DFT results

Calculations on SrBi₂HfO₆ [#146] (under an applied pressure of 6 GPa) with HSE06 yield a lowest zone-center optical phonon frequency (negative if imaginary) of 81.85 1/cm.
Calculations on MoSTe [#8] (uniaxial strain ε = -3% along [010]) with DD-r2SCANH yield a computed direct band gap of 1.648 eV.
With MS2, we obtain for PtAu₂Cu [#65] an electronic density of states near the Fermi level (within about 0.2 eV) of 0.334 states/eV per atom and a Fermi-surface average of v_F of 7.811 10⁵ m/s.
With PBEsol, we obtain for Sc₂BiS₄ [#12] (remark: without LO-TO splitting) a highest phonon wavenumber at q = 0 (without LO–TO splitting) of 324 1/cm.
Calculations on CoRu₃Ni₄ [#123] with r2SCAN (remark: doubtful: the cell isn't fully relaxed) yield a lowest zone-center optical phonon frequency (negative if imaginary) of 81.88 1/cm.
With PBEsol, we obtain for YMoN₃ [#40] (biaxial ε_∥ = -1.5%, (010) plane) a strain energy of 4.921 meV per atom and a half-trace of the in-plane stress tensor (compression negative) of -3.662 GPa.
With LDA, we obtain for ordered Hg₀.₇₅Zn₀.₂₅S [#121] (remark: without LO-TO splitting) a highest phonon wavenumber at q = 0 (without LO–TO splitting) of 313 1/cm.
Calculations on Mg3Cu6AlGa2 [C2/m] with HSE06 yield a computed bandgap of 0.00 eV.
Calculations on LiIO3 [Pmn21] with LDA (remark: doubtful: it includes the strain energy of another functional's geometry) yield an E_form of -1.07 eV per atom. As measured, LiIO3 (P63) has a formation enthalpy of -503 kJ/mol, or -1.04 eV/atom (298 K).
Calculations on HgZn₃STe₃ [#156] (biaxial ε_∥ = +1.6%, (101̄0) plane) with r2SCAN yield a lattice constant c of 14.34 angstrom, a density of 5.943 g/cm3, a ⟨d_NN⟩ of 2.569 angstrom, a shortest S–neighbor distance in the first coordination shell of 2.347 angstrom, a distance from S to its farthest first-shell neighbor of 2.574 angstrom and a strain component in the direction normal to (101̄0) of -1.449 %.
Calculations on In₅P₂As₂Sb [#160] with PBEsol yield a stiffness matrix element C44 of 22.86 GPa, a Poisson's ratio (Voigt–Reuss–Hill average) of 0.301, an estimated Vickers hardness (empirical correlation) of 3.870 GPa, an isotropic aggregate V_P of 4.105 km/s, a speed of sound (shear waves, polycrystal) of 2.192 km/s and an elastic Debye temperature θ_D of 239.3 K.
Calculations on Ta₂CoAl₃ [#166] (under an applied pressure of 7.5 GPa) with r2SCAN yield a ρ(300 K) of 34.4 micro-ohm cm.
With r2SCAN, we obtain for RuGe2 [I4/mcm] an E_form of -0.08 eV per atom.
With HSE06, we obtain for CaCo2Si2 [I4/mmm] (+2% uniaxial strain along [110]) a lowest zone-center optical phonon frequency (negative if imaginary) of 204.8 1/cm.
Calculations on FeSi₂ [#123] (uniaxially strained by +2% along [001], zero transverse strain) with r2SCAN yield an electronic density of states near the Fermi level (within about 0.2 eV) of 0.391 states/eV per atom, a Fermi-surface average of v_F of 2.588 10⁵ m/s, a strain energy of 7.222 meV per atom and an axial stress under uniaxial loading (tensile positive) of 9.214 GPa.
With PET-OMAD-S (machine-learned potential), we obtain for Zr2AgAl [P4/mmm] (+1% uniaxial strain along [110]) a cell volume per atom of 18.9 A^3/atom.
Calculations on Ti₃Mn [#71] (under an applied pressure of 4.5 GPa) with HSE06 yield an electronic density of states near the Fermi level (within about 0.2 eV) of 0.441 states/eV per atom and a Fermi-surface average of v_F of 4.362 10⁵ m/s.
With r2SCAN+D3(BJ), we obtain for B-Ta₂O₅ [#15] a cell volume per atom of 11.9 A^3/atom. When Ta2O5 (Pmmm) is measured, the volume is 12.73 Å³/atom (diffraction).
With PBEsol, we obtain for YAlGa [P-6m2] (remark: doubtful: it relaxed to a cell whose proportions differ from the given one's by over 8%) an orientation-averaged ρλ product of 15.98 10⁻¹⁶ Ω m², a basal-plane ρλ of 19.25 10⁻¹⁶ Ω m², a ρ_0λ along c of 11.93 10⁻¹⁶ Ω m², a Poisson's ratio (Voigt–Reuss–Hill average) of 0.206, an isotropic aggregate V_P of 5.538 km/s and a speed of sound (shear waves, polycrystal) of 3.368 km/s.
Calculations on Sc₂RuPt [#123] (+3% biaxial strain parallel to (100), zero out-of-plane strain) with LDA yield a computed bandgap of 0.00 eV.
With HSE06, we obtain for MnCo₂Pb₃ [#65] (lattice fixed to that of MnCo₂Sn₃) (remark: doubtful: it relaxed to a cell whose proportions differ from the given one's by over 8%) a net spin moment of 1.23 μ_B/atom.
With r2SCAN, we obtain for Ni4GaGe3 [Im-3m] a cell volume per atom of 12.4 A^3/atom.
Calculations on Mg₂BeTe₃ [#9] with PBEsol+D3(BJ) yield a hole conductivity effective mass (directional harmonic mean) of 0.406 m_e.
With rVV10, we obtain for SnSe [#156] (lattice fixed to that of GeSe) (remark: doubtful: it relaxed to a cell whose proportions differ from the given one's by over 8%) an electronic density of states near the Fermi level (within about 0.2 eV) of 0.146 states/eV per atom.